| crystal | space group | experimental value | theory | remark | result |
|---|---|---|---|---|---|
| VNi | Pm-3m | - | HSE06 | doubtful | ΔH<sub>f</sub> -0.21 eV atom⁻¹ |
| GePtS2Se2 | Imm2 | - | r2SCAN | without LO-TO splitting | top zone-centre optical mode 339 cm-1 |
| Sc<sub>3</sub>AlAsS<sub>3</sub> | Immm | - | PET-OMAD-S (machine-learned potential) | - | compression modulus 86 GPa |
| LaAuAs | P6<sub>3</sub>/mmc | - | HSE06 | - | compression modulus 90 GPa |
| Hf<sub>2</sub>MoAu | P4/mmm | - | PBEsol | - | ΔH<sub>f</sub> -0.38 eV atom⁻¹ |
| BaCuSiGe<sub>2</sub> | I4mm | - | r2SCAN | - | electron-phonon resistivity at 300 K 13.4 micro-ohm cm |
| Mg<sub>2</sub>Ga | P-62m | - | PBEsol | - | DOS within ~0.2 eV of E<sub>F</sub> 0.313 states/eV per atom |
| Al<sub>4</sub>CO<sub>4</sub> | Cmc2<sub>1</sub> | volume = 12.46 Å³/atom (diffraction) | rMS-RPBEl | - | atomic volume 12.7 Å³ per atom |